Computed values

DFT (r2SCAN) gives Ti3AuN (space group Pm-3m, #221) (remark: without LO-TO splitting) a highest zone-center phonon of 641 cm⁻¹.
optB88-vdW predicts that ZnZr3 (space group Cmcm) has a theoretical band gap of 0.00 eV.
DFT (PBEsol) gives Ga2AlB2P5 (space group R3m, #160) (lattice parameters set to Ga2AlB2As5 values) a lowest optical phonon at the zone centre (negative if imaginary) of 65.52 cm⁻¹.
DFT (PBEsol) predicts that Ta3Be2 (space group P4/mbm, #127) has a lowest optical phonon at the zone centre (negative if imaginary) of 107.4 cm⁻¹.
r²SCAN-L gives YZr2N3 (space group I4/mmm, #139) a formation energy of -1.88 eV per atom.
DFT (LDA) predicts that Ta3W2Mo (space group P4/mmm, #123) has a density of states within about 0.2 eV of the Fermi level of 0.724 states/eV per atom.
Stillinger-Weber (force field) gives cinnabar-type CdTe (space group P3121) (-0.5% uniaxial strain along [1-100]) (remark: without LO-TO splitting) a highest zone-center phonon of 143 cm⁻¹. In experiments on unstrained CdTe (F-43m), the highest zone-centre phonon is 141 cm⁻¹ (Raman scattering).
DFT (PBEsol) gives YRhBC (space group P4/nmm) an elastic constant C33 of 334.5 GPa, an elastic constant C44 of 55.90 GPa, a Poisson's ratio (Hill average) of 0.314, a longitudinal speed of sound in a polycrystal of 6.444 km/s, a transverse speed of sound in a polycrystal of 3.353 km/s and an elastic Debye temperature of 475.7 K.
r²SCAN+D3(BJ) predicts that LuScSe2BrCl (space group Pmm2, #25) (remark: doubtful) has a lowest optical phonon at the zone centre (negative if imaginary) of 60.11 cm⁻¹.
hybrid DFT (HSE06) predicts that TiSi4C5 (space group Imm2, #44) has a volume of 10.8 Å³ per atom.
HSE06+BSE predicts that Ba2LaTaO6 (space group R-3, #148) (-1.2% (10-10) biaxial strain) (remark: doubtful) has a binding energy of the lowest direct exciton of 0.624 eV and a refractive index at 589 nm with excitons of 2.190.
PBEsol+U predicts that Mg2CdZnTe3Se (space group Pmm2, #25) has a volume of 30.1 Å³ per atom.
evGW0@PBEsol predicts that GaAl3N4 (space group Amm2, #38) (uniaxial [100] strain of +2%, laterally clamped) has a theoretical smallest direct gap of 4.692 eV. In experiments on Al0.75Ga0.25N (alloy, wurtzite, P63mc), the band gap is 5.25 eV (film, 300 K, deep-UV photoluminescence).
DFT (PBEsol) predicts that TiTaSi (space group P4/nmm, #129) has a density of states within about 0.2 eV of the Fermi level of 0.580 states/eV per atom, a Drude plasma energy (mean over directions) of 4.154 eV, a Drude plasma energy (in the basal plane) of 4.686 eV, a Drude plasma energy (along c) of 2.803 eV, a resistivity times mean free path, ρλ (mean over directions) of 14.45 10⁻¹⁶ Ω m² and a resistivity times mean free path, ρλ (in the basal plane) of 12.29 10⁻¹⁶ Ω m².
r²SCAN+SOC gives Cu2SnTe3 (space group Imm2) (+3% biaxial strain in the (010) plane, other dimensions held) a density of states within about 0.2 eV of the Fermi level of 0.124 states/eV per atom, an energy relative to the unstrained cell of 17.72 meV/atom and a mean in-plane stress, positive in tension of 3.067 GPa.
hybrid DFT (HSE06) predicts that SrCaNI (space group R3m, #160) (lattice parameters set to SrCaNBr values) has a theoretical smallest direct gap of 2.975 eV.
MACE-MPA-0 (machine-learned potential) gives Y4SbP2Se (space group P2/m, #10) (lattice parameters set to Y4AsP2Se values) (remark: without LO-TO splitting) a highest zone-center phonon of 295 cm⁻¹.
DFT (PBEsol) gives Y3AlSb4 (space group R3m) (remark: doubtful) a hole mass (harmonic mean over directions) of 1.136 m_e.
DFT (r2SCAN) gives RbInC2O6 (space group R-3) (remark: without LO-TO splitting) a highest zone-center phonon of 1414 cm⁻¹.
DFT (r2SCAN) predicts that ilmenite-type zinc metagermanate (space group R-3, #148) (+2.4% (0001) biaxial strain) has a static dielectric constant of 16.0.
hybrid DFT (HSE06) gives ZrV5N6 (space group P-3m1) (remark: doubtful: it includes the strain energy of another functional's geometry) a formation energy of -1.08 eV per atom.
PET-OMat-S (machine-learned potential) predicts that Zr2CrN (space group P-3m1, #164) has a bulk modulus of 107 GPa.
hybrid DFT (HSE06) gives InFeBr6 (space group P-1, #2) a density of 4.790 g/cm³, a mean distance to the nearest neighbour of 2.575 Å, a lattice constant a of 6.616 Å, a lattice constant b of 6.616 Å, a lattice constant c of 7.066 Å and a mean distance from the Br site to its 2 nearest neighbours of 2.633 Å.
hybrid DFT (HSE06) predicts that CaCuNiP2 (space group I-4m2) has a theoretical band gap of 0.00 eV.
DFT (PBEsol) predicts that In2Ga3BP6 (space group Pmm2) has a shear modulus (Hill average) of 46.89 GPa, a Young's modulus (Hill average) of 118.9 GPa, a Poisson's ratio (Hill average) of 0.268, a Vickers hardness (empirical estimate) of 7.081 GPa and a longitudinal speed of sound in a polycrystal of 5.820 km/s.
PET-OMat-S (machine-learned potential) gives AgNiCu2 (space group Pmm2, #25) a shear modulus (Hill average) of 37.49 GPa, a Young's modulus (Hill average) of 103.1 GPa, a Poisson's ratio (Hill average) of 0.375, a longitudinal speed of sound in a polycrystal of 4.465 km/s, a transverse speed of sound in a polycrystal of 1.999 km/s and an elastic Debye temperature of 285.6 K.
LDA (VWN) gives PtMn (space group P4/mmm, #123) (+1.5% (110) biaxial strain) a density of states within about 0.4 eV of the Fermi level of 0.625 states/eV per atom and a largest spin moment on one atom of 3.585 μB. Experimentally, unstrained PtMn (P4/mmm) has an ordered moment of 4.3 μB (for Mn, neutron diffraction).
hybrid DFT (HSE06) predicts that FrCs2TaO4 (space group I-42m) has a formation energy of -2.21 eV per atom.
PBEsol+DMFT predicts that Cu2MnZrSe4 (space group Fmm2) has a largest lasting moment of a d shell in the paramagnet of 4.723 μB and a largest instantaneous moment of a d shell of 4.754 μB.
DFT (PBEsol) gives KC2N2Br (space group C2/m, #12) a volume of 24.4 Å³ per atom.
DFT (r2SCAN) gives SrHfO3 (strontium hafnium oxide) (space group R-3c, #167) a lowest optical phonon at the zone centre (negative if imaginary) of -32.44 cm⁻¹, a mean electronic relative permittivity of 4.078, a long-wavelength refractive index (mean over directions) of 2.019 and a birefringence (extraordinary less ordinary index) of -0.026.
DFT (PBEsol) predicts that Mo2Sn3Sb (space group Fmm2, #42) has a bulk modulus of 133 GPa.